First-principles data

TiAu6Zn (P4/mmm); DFT-HSE06 (remark: doubtful: it relaxed to a cell whose proportions differ from the given one's by over 8%); volume 17.2 Å3/atom
V2MoS8 (Cmm2, #35), at a pressure of 1 GPa; rev-vdW-DF2; volume 24.6 Å3/atom
MnNbZn4 (F-43m); DFT-r2SCAN; volume 14.7 Å3/atom
Ba7Sc3N2 (I4/mmm, #139); DFT-PBEsol; volume 38.1 Å3/atom
Ge9Sn (I-4), +0.8% biaxial strain in the (001) plane; DFT-r2SCAN; volume 24.2 Å3/atom
Mg3CdGeO6 (R3m, #160); PET-OMat-S (machine-learned potential); volume 12.8 Å3/atom
La2CdS4 (Fd-3m, #227); DFT-PBEsol; volume 28.0 Å3/atom
PdAu4Ag3 (I4/mmm, #139), biaxially strained by -1.2% in the (001) plane; DFT-PBEsol; volume 16.4 Å3/atom
CrMoB8 (Pmn21, #31), at a pressure of 8 GPa; SevenNet-0 (machine-learned potential); volume 7.8 Å3/atom
PdS2O5 (C2/c, #15), biaxially strained by +1.2% in the (010) plane; rev-vdW-DF2; volume 14.6 Å3/atom
Mg2HgZnSe3S (Cm, #8), at a pressure of 4.5 GPa; DFT-PBEsol; volume 23.2 Å3/atom
CoPtNi3Al3 (Amm2, #38), biaxially strained by +1% in the (010) plane; DFT-r2SCAN; volume 12.1 Å3/atom
C8H6N2O2Se4 (P-1, #2); optB88-vdW; volume 12.8 Å3/atom
VFe2Ni3 (P4/mmm, #123), biaxially strained by +0.8% in the (001) plane; DFT-PBEsol; volume 11.0 Å3/atom
PdAg (Pmmn, #59); MACE-MPA-0 (machine-learned potential); volume 16.6 Å3/atom
MoCu2 (I4/mmm); r2SCAN+D3(BJ); volume 12.6 Å3/atom
YPt2B2C (I4/mmm, #139), uniaxial strain ∥ [001]: +2%; PET-OMat-S (machine-learned potential); volume 13.1 Å3/atom
BaCaMn4P4 (Pm, #6); DFT-PBEsol (remark: doubtful); volume 16.7 Å3/atom
C5H4O3 (P21/c, #14), at a pressure of 6 GPa; r2SCAN+D4; volume 7.8 Å3/atom [lab value: C5H4O3 (P21/c) at ambient pressure: volume 9.97 Å³/atom (120 K, diffraction)]
Ru3Co (Imm2, #44); SevenNet-0 (machine-learned potential) (remark: doubtful: it relaxed to a cell whose proportions differ from the given one's by over 8%); volume 13.0 Å3/atom
Pt2Cu7 (Immm, #71); EAM (force field); volume 12.3 Å3/atom
LiMgLa2Ru2Si4 (C222, #21), biaxially strained by -1.5% in the (001) plane; DFT-PBEsol; volume 17.6 Å3/atom
Sc2Ti2O7 (Fd-3m, #227), at a pressure of 16 GPa; PET-MAD-S 1.6 (machine-learned potential); volume 10.0 Å3/atom
ZnO (I4/m); PET-OMAD-S (machine-learned potential); volume 14.0 Å3/atom [lab value: ZnO (P63mc): volume 11.90 Å³/atom (298 K, diffraction)]
CrIr3 (Pm-3m); OFR2; volume 13.6 Å3/atom
Ba2PtCu (R3m, #160), biaxially strained by -1.5% in the (0001) plane; DFT-r2SCAN; volume 36.1 Å3/atom
SnGe4Si7 (Cm, #8), biaxially strained by -3% in the (010) plane; PET-OMat-S (machine-learned potential); volume 21.6 Å3/atom
Sc2Pt8P (P4/mmm, #123); DFT-r2SCAN; volume 15.7 Å3/atom
CSi5 (P2/c, #13); PET-OMat-S (machine-learned potential); volume 16.5 Å3/atom
TiSn3Se8 (P-3m1, #164); rev-vdW-DF2; volume 25.2 Å3/atom
ReB3 (R-3m, #166); DFT-r2SCAN; volume 9.1 Å3/atom
Cr3Co3C (Fd-3m, #227); DFT-PBE; volume 10.3 Å3/atom